Cu2MnBr6, two-dimensional crystal by DFT-PBE → E_vac − E_VBM 6.03 eV
GeGa2Se2Te2 [I-4m2] by SCAN (remark: doubtful: it includes the strain energy of another functional's geometry) → E_form -0.13 eV atom⁻¹
thortveitite-type Mg2As2O7 [C2/m, #12], -1% axial strain in the [100] direction by DFT-r2SCAN → conduction-band effective mass 0.42 m_e
Mn7Co [Pmmm, #47] by PET-OMat-S (machine-learned potential) (remark: without LO-TO splitting) → highest optical phonon frequency at Γ 268 cm⁻¹
Pt6GeSi2 [P31m], at 6 GPa by DFT-PBEsol → calculated band gap E_g 0.00 eV
Cd4SeTe3 [Pmm2, #25], -1.5% isotropic strain within the (100) plane by DFT-r2SCAN → lattice constant a 4.635 angstrom, unit cell dimension b 9.002 angstrom, c-axis lattice parameter 6.335 angstrom, calculated density 5.726 g cm⁻³, average nearest-neighbor distance ⟨d_NN⟩ 2.737 angstrom, shortest center-to-vertex distance in the Te coordination polyhedron 2.802 angstrom
SiO2 [Imma, #74], -0.8% isotropic strain within the (100) plane by DFT-PBE → atomic volume 18.9 Å³ per atom; vs expt.: unstrained SiO2 (P3221): volume 12.57 Å³/atom (diffraction)
NbSTe [P-6m2, #187], P-6m2 ordering, 5% unlike pairs by rev-vdW-DF2 (remark: doubtful: it includes the strain energy of another functional's geometry) → E_form -0.74 eV atom⁻¹
Sb2Cr4O11 [C2/m, #12] by DFT-r2SCAN → magnetic moment 0.47 μ_B/atom
CeBrCl2 [Pm, #6] by DFT-PBEsol → magnetic moment 0.25 μ_B/atom
BiScSeTe2 [R3m] by PBE+D3(BJ) → hole effective mass (harmonic mean over directions) 0.151 m_e, Hill shear modulus 25.99 GPa, polycrystalline Young's modulus (Hill) 64.33 GPa, elastic stiffness coefficient c11 80.12 GPa, elastic stiffness coefficient c12 21.41 GPa
MgHgCl4 [P-4m2] by GW (G₀W₀@LDA) → calculated E_g^dir 4.169 eV
ScAl3O6 [R3, #146], +3.6% axial strain in the [0001] direction by HSE03 → calculated band gap E_g 6.90 eV
NaCrSSe [R3m, #160] by PET-OMat-S (machine-learned potential) → atomic volume 19.6 Å³ per atom
InLiH2F2 [R3m, #160] by optB88-vdW → hole effective mass (harmonic mean over directions) 0.861 m_e
WO3 [Pbca, #61] by PET-MAD-S 1.6 (machine-learned potential) → atomic volume 13.7 Å³ per atom; vs expt.: WO3 (P21/c): volume 13.22 Å³/atom (diffraction)
TiMo3N2 [Imm2, #44], +0.75% shear deformation between [010] and [100] by DFT-PBEsol → average nearest-neighbor distance ⟨d_NN⟩ 2.065 angstrom, shortest center-to-vertex distance in the Mo coordination polyhedron 2.069 angstrom, longest Mo bond length in the first coordination shell 2.116 angstrom
TaNbN2 [P3m1, #156] by MACE-MPA-0 (machine-learned potential) → bulk modulus K 227 GPa
TaNbP2 [P-6m2, #187] by vdW-DF-C09 → calculated band gap E_g 0.00 eV
Mg3P2 [P-3m1], -0.5% biaxial strain in the (0001) plane by DFT-PBE → atomic volume 20.0 Å³ per atom; vs expt.: unstrained Mg3P2 (Pn-3m): volume 20.75 Å³/atom (diffraction)
PbSrZr2O6 [P4/mmm, #123] by DFT-PBE → calculated density 6.514 g cm⁻³, average nearest-neighbor distance ⟨d_NN⟩ 2.258 angstrom, lattice constant a 4.180 angstrom, c-axis lattice parameter 8.365 angstrom, minimum nearest-neighbour distance for Pb 2.956 angstrom
CdTe [P6_3/mmc, #194] by DFT-PBEsol → Fermi-surface average of v_F 4.552 10⁵ m/s
MgSO4 [Cmcm] by DFT-PBEsol → atomic volume 11.8 Å³ per atom; vs expt.: volume 10.96 Å³/atom (4 K, diffraction)
BaCoMnF7 [C2] by DFT-r2SCAN → magnetic moment 0.00 μ_B/atom